Calculated properties

At the rev-vdW-DF2 level, a sheet of TaMoSe4 (Cm) (1 layer) shows an average DOS within approximately ±0.2 eV of the Fermi level of 0.609 states/eV per atom.
At the DFT (LDA) level, Ti2Ta2PN3 (I4/mmm) shows a calculated band gap of 0.00 eV.
According to DFT-PBE, AlGaAsSb (Cm) has a volume of 26.7 Å³/atom.
According to PET-OMAD-S (machine-learned potential), Sr6CaLa7 (Pm) has a highest Gamma-point phonon wavenumber of the calculated cell of 141.2 cm-1 and an excess enthalpy over a mechanical mixture of R3m Sr3Ca4 and R3m Sr3La4 of 38.35 meV atom⁻¹.
According to MACE-MPA-0 (machine-learned potential), AgCu3SO (R3m) (remark: doubtful: it relaxed to a cell whose proportions differ from the given one's by over 8%) has a transverse wave speed c_T in a polycrystalline solid of 0.804 km/s and an elastic-constant Debye temperature T_D of 104.9 K.
At the DFT-PBEsol level, the (100) surface of InAl2P2As (Imm2) (4.0 Å film) shows an IP of 5.69 eV.
According to DFT (r2SCAN), antimony replacing germanium (site 2 of 2) in ZrHfGe2O8 (C2) (1-in-4 replacement) has a total spin moment m_s of the cell of 1 μ_B and a largest local magnetic moment (spin contribution) of 0.270 μ_B.
According to PBE+D3(BJ), sodium tetrachlorobismuthate (NaBiCl4) (C2/m) (remark: doubtful) has an effective mass of electrons of 0.86 m0.
According to AM05, the (11-20) surface of SbAs (R3m) (4.0 Å film) has an E_vac − E_F of 4.28 eV.
According to rev-vdW-DF2, a nanosheet of ReMoS4 (Pm) (1-layer slab) has an average DOS within approximately ±0.2 eV of the Fermi level of 0.523 states/eV per atom.
According to DFT (r2SCAN), HgAg2SiTe4(100) (I-42m) (film thickness 6.3 Å) has an E_vac − E_CBM of 4.14 eV.
According to r2SCAN+D3(BJ), tellurium replacing selenium (site 1 of 5) in Zr2Hf3Se10 (P-3m1) (1-in-30 replacement) has a calculated largest eigenvalue gap in the neighborhood of the Fermi level of 0.439 eV and a calculated HOMO-LUMO energy gap ΔE_HL of 0.439 eV.
At the DFT (r2SCAN) level, Mn substituting for Ag in rock-salt AgCl (Fm-3m) (1 in 16) (remark: doubtful: the moment doesn't fit the electron count, so bands are partly filled on this k-mesh) shows a total spin moment m_s of the cell of 4.963 μ_B and a largest local magnetic moment (spin contribution) of 4.530 μ_B.
At the rVV10 level, 2H-molybdenum disulfide shows an a-axis length of 3.215 Å and a unit-cell parameter c of 12.42 Å. Experimentally, MoS2 (P63/mmc) has a = 3.16 Å (bulk).
According to r2SCAN+D3(BJ), TiSnS2Se2 (P3m1) has an a-axis length of 3.623 Å and a unit-cell parameter c of 11.98 Å.
At the DFT-PBE level, Sn2VNb5 (P-4m2) shows a volume of 18.3 Å³/atom.
According to DFT-PBE, a neutral missing molybdenum atom (site 1 of 2) in molybdenum mononitride (MoN) (P63/mmc) (in the molybdenum-rich limit, using a cell of 32 atoms) (remark: doubtful: it includes the strain energy of another functional's geometry) has a formation energy E_f of 0.87 eV.
At the DFT (r2SCAN) level, a nanosheet of GaAl3N4 (remark: doubtful: the cell and its end members may not have kept one structure) shows a mixing energy relative to isostructural AlN and GaN sheets of 2.654 meV atom⁻¹.
At the PET-OMAD-S (machine-learned potential) level, ReMoS2Te2(110) (Imm2) (film thickness 10.0 Å) shows a γ_surf of 0.59 J m⁻².
According to PET-MAD-S 1.6 (machine-learned potential), Y2Sc3N5 (I4/mmm) has a volume of 12.8 Å³/atom.
According to SevenNet-0+D3(BJ) (machine-learned potential), magnesium metasilicate perovskite(001) (film thickness 9.5 Å) has a γ_surf of 1.78 J m⁻².
According to DFT-PBE, the (11-20) surface of ZnSiN2 (R3m) (6.1 Å film) has an IP of 5.63 eV.
According to DFT-PBE, a nanosheet of WNbS4 (Cm) (1-layer slab) has an E_vac − E_F of 5.99 eV.
At the DFT-PBE level, α-calcium digermanide(11-20) (film thickness 8.0 Å) shows an E_vac − E_CBM of 3.73 eV.
According to DFT-PBEsol, a (0001) thin film of InTi3 (thickness ~7 Å, Sn replacing the outermost In atoms) has an average nearest-neighbor distance of 2.842 Å, a thickness d from the bottommost to the topmost atom of 5.072 Å and a minimum distance d_min from a substitution site to any atom in the rest of the slab of 2.926 Å.
At the PET-OMAD-S (machine-learned potential) level, Ga5N2P2As (R3m) shows a C44 of 43.99 GPa, a Hill-averaged Poisson ratio of 0.284, an empirical Vickers hardness estimate of 7.327 GPa, a longitudinal acoustic velocity (polycrystalline average) of 5.640 km/s, a transverse wave speed c_T in a polycrystalline solid of 3.096 km/s and an elastic-constant Debye temperature T_D of 400.9 K.
At the DFT (LDA) level, a nanosheet of SnTiSe4 (P21/m) (2-layer-thick film) shows an E_vac − E_CBM of 5.66 eV.
At the DFT-PBE level, PdCo(11-20) (R-3m) (film thickness 5.4 Å) shows a γ_surf of 1.67 J m⁻².
According to DFT (LDA), a (001) thin film of CuNi (~8 Å thick ({311} of the parent cubic lattice)) has an a-axis length of 2.454 Å, a lattice parameter b of 8.115 Å, an average nearest-neighbor distance of 2.401 Å and a thickness d from the bottommost to the topmost atom of 7.203 Å.
According to DFT (LDA), the (101) facet of thallium monoselenide (TlSe) (I4/mcm) (film thickness 7.8 Å) has an IP of 5.00 eV.
According to DFT-PBEsol, the (110) facet of aluminum antimonide (AlSb) (film thickness 11.0 Å) has an IP of 4.88 eV. In the lab, the (110) surface of AlSb (F-43m) shows an ionisation energy of 5.22 eV ((110) face).
At the DFT-PBE level, CSi3(11-20) (P3m1) (film thickness 6.8 Å) shows an E_vac − E_CBM of 4.50 eV.